{"formula": "FePtAl2", "sg": "P4/mmm", "xc": "DFT (LDA)", "volume [Å³ per atom]": 12}
{"formula": "CrNi4", "sg": "I4/m", "xc": "OFR2", "volume [Å³ per atom]": 10}
{"formula": "Nb2VCN2", "sg": "Amm2", "xc": "AM05", "volume [Å³ per atom]": 10}
{"formula": "PtBa", "sg": "P63/mmc", "xc": "DFT-PBEsol", "volume [Å³ per atom]": 29, "expt.": "volume = 30.01 Å³/atom (293 K, diffraction)"}